Calculated properties

Zr6C2N [#162]; r²SCAN+SOC; average volume per atom: 17.0 Å^3/atom
Mg2NbAg3 [#123]; DFT-PBEsol; average volume per atom: 17.3 Å^3/atom
Sc4Ni3PtSb4 [#215]; DFT (r2SCAN); average volume per atom: 19.5 Å^3/atom
CuAg8 [#139]; DFT (r2SCAN); average volume per atom: 16.7 Å^3/atom
ZnAlAsS [#160]; WC; average volume per atom: 21.5 Å^3/atom
InAl2AsPSb [#5]; hybrid DFT (HSE06); average volume per atom: 25.7 Å^3/atom
KNa2Au3P2 [#166]; rev-vdW-DF2; average volume per atom: 23.3 Å^3/atom
ordered Hg0.4Zn0.6S0.4Te0.6 [#160]; PET-OMAD-S (machine-learned potential); average volume per atom: 26.8 Å^3/atom
TiMoAl2 [#44]; BEEF-vdW; average volume per atom: 15.7 Å^3/atom
CdZnSeTe [Pmm2], +2% biaxial strain in the (001) plane; SOGGA; average volume per atom: 28.0 Å^3/atom
MgSe (magnesium selenide) [#160]; PBEsol+D3(BJ); average volume per atom: 26.0 Å^3/atom
HgTeSe2 [C2/m]; DFT (LDA) (remark: doubtful: it relaxed to a cell whose proportions differ from the given one's by over 8%); average volume per atom: 25.6 Å^3/atom
ScAgZn2 [#216]; MS2; average volume per atom: 16.4 Å^3/atom
Ti4TaWAl6 [#12]; HSE12s+SOC; average volume per atom: 15.8 Å^3/atom
Ru3As2 [#164]; DFT (LDA); average volume per atom: 14.8 Å^3/atom
Sc2AsTe [P63/mmc], -3% biaxial strain in the (0001) plane; DFT (LDA); average volume per atom: 20.7 Å^3/atom
NaCaIrH6 [#216]; DFT (LDA); average volume per atom: 9.6 Å^3/atom
hexagonal WSi2 [P6222], +1% uniaxial strain along [1-100]; r²SCAN+rVV10+SOC; average volume per atom: 13.3 Å^3/atom [expt.: unstrained WSi2 (I4/mmm): volume 13.48 Å³/atom (diffraction)]
B2 RhIn; DFT (LDA); average volume per atom: 15.7 Å^3/atom [expt.: volume 16.32 Å³/atom (diffraction)]
Mg3ZnO2S2 [Pmm2]; DFT (LDA); average volume per atom: 13.1 Å^3/atom
V6Al2C [#71]; DFT (r2SCAN); average volume per atom: 12.9 Å^3/atom
BeCdSe2 [P-4m2], -0.5% biaxial strain in the (001) plane; r²SCAN+D3(BJ); average volume per atom: 22.0 Å^3/atom
2H-ScCuO2 [P63/mmc], -2% uniaxial strain along [0001]; DFT (r2SCAN); average volume per atom: 12.6 Å^3/atom [expt.: unstrained ScCuO2 (P63/mmc): volume 12.77 Å³/atom (50 K, diffraction)]
BaSrF2 [C2/m]; hybrid DFT (HSE06); average volume per atom: 28.6 Å^3/atom